Calculated properties

PBE run on SnPbCs2I5Cl (space group Pmmm, No. 47) finished: formation energy per atom = -1.15 eV atom⁻¹
optB88-vdW run on Ti2Cl3Br3 (space group R3, No. 146), two-dimensional crystal, 1L (remark: doubtful: it includes the strain energy of another functional's geometry) finished: formation energy per atom = -1.69 eV atom⁻¹
rev-vdW-DF2 run on MoWNb2S8 (space group Pmm2, No. 25) finished: formation energy per atom = -1.10 eV atom⁻¹
PBE+D3(BJ) run on VSe2 (space group P-3m1), sheet, 1 layer (remark: not the ground state) finished: formation energy per atom = -0.57 eV atom⁻¹
PBEsol run on Nb6O3SiC2 (space group C2, No. 5) finished: formation energy per atom = -0.97 eV atom⁻¹
PET-MAD-S 1.6 (machine-learned potential) run on Ga2AlIn2As5 (space group P1, No. 1) finished: formation energy per atom = -0.44 eV atom⁻¹
LDA run on In5PAs2Sb2 (space group R3m, No. 160) (remark: doubtful: it includes the strain energy of another functional's geometry) finished: formation energy per atom = -0.11 eV atom⁻¹
PBEsol run on Al4TeSeS2, sheet finished: formation energy per atom = -0.64 eV atom⁻¹
PBE run on cubic PbCsI3 finished: formation energy per atom = -1.14 eV atom⁻¹ [experiment: PbCsI3 (Pnma): formation enthalpy = -1.117 eV/atom (solution calorimetry in DMSO)]
SevenNet-0+D3(BJ) (machine-learned potential) run on NbS2Cl2 (space group C2/m, No. 12), two-dimensional crystal, 1L finished: formation energy per atom = -1.11 eV atom⁻¹
PBE+D3(BJ) run on VHfSe4 (space group C2/m, No. 12) finished: formation energy per atom = -0.95 eV atom⁻¹
LDA run on FeLa2ScO6 (space group R-3, No. 148) (remark: not the ground state; doubtful: it includes the strain energy of another functional's geometry) finished: formation energy per atom = -3.24 eV atom⁻¹
PBE run on PbAl2CaSi (space group P3m1, No. 156) finished: formation energy per atom = -0.14 eV atom⁻¹
SevenNet-l3i5 (machine-learned potential) run on WSiC2 (space group R3m) finished: formation energy per atom = 0.23 eV atom⁻¹
PBE+D3(BJ) run on NbLuSe6 (space group Pm, No. 6), two-dimensional crystal, 1L finished: formation energy per atom = -0.79 eV atom⁻¹
r2SCAN run on GaIn2Al3Se6, two-dimensional crystal finished: formation energy per atom = -0.76 eV atom⁻¹
r2SCAN run on SnGe2SiO8 (space group Pmmn) finished: formation energy per atom = -2.06 eV atom⁻¹
r2SCAN run on Pd2ThH2 (space group P6/mmm, No. 191) finished: formation energy per atom = -0.56 eV atom⁻¹
PBE run on Ta2As3P (space group C2/m) finished: formation energy per atom = -0.51 eV atom⁻¹
LDA run on SnZrSe4 (space group P2/m, No. 10), two-dimensional crystal, 1L finished: formation energy per atom = -0.73 eV atom⁻¹
PET-MAD-S 1.6+D3(BJ) (machine-learned potential) run on β-Si3N4 (space group P63/m) finished: formation energy per atom = -1.36 eV atom⁻¹ [experiment: formation enthalpy = -828 kJ/mol (powder, 298.15 K, fluorine combustion calorimetry)]
PET-OMAD-S (machine-learned potential) run on V5B2Pb (space group I4/mcm, No. 140) finished: formation energy per atom = -0.27 eV atom⁻¹
PBEsol run on Cu3AgNa2Cl6 (space group P31m, No. 157) finished: formation energy per atom = -0.83 eV atom⁻¹
r2SCAN run on W2NbHfC3 (space group R3m, No. 160) (remark: doubtful: it includes the strain energy of another functional's geometry) finished: formation energy per atom = -0.41 eV atom⁻¹
PET-OMat-S (machine-learned potential) run on Sn5Si3 (space group P-43m, No. 215) finished: formation energy per atom = 0.15 eV atom⁻¹
PBEsol run on Al2PSb (space group R3m, No. 160) finished: formation energy per atom = -0.26 eV atom⁻¹
PBEsol run on ZnMgGe2O6 (space group Cm, No. 8) finished: formation energy per atom = -1.88 eV atom⁻¹
LAK run on FeSi-type RuSi (remark: doubtful: it includes the strain energy of another functional's geometry) finished: formation energy per atom = -0.62 eV atom⁻¹ [experiment: RuSi (phase not stated): formation enthalpy = -15.9 kcal/mol (298 K)]
PBE run on Ru9Hg3BC2 (space group P-3m1) finished: formation energy per atom = 0.37 eV atom⁻¹
PET-OMat-S (machine-learned potential) run on SnSi5GeC5 (space group Cm, No. 8) finished: formation energy per atom = 0.19 eV atom⁻¹
PBEsol run on GaPO4 (space group I-4) finished: formation energy per atom = -2.21 eV atom⁻¹ [experiment: GaPO4 (trigonal, P3121): formation enthalpy = -1413 kJ/mol]
MACE-MPA-0+D3(BJ) (machine-learned potential) run on W2MoS5Se (space group Cm) finished: formation energy per atom = -0.90 eV atom⁻¹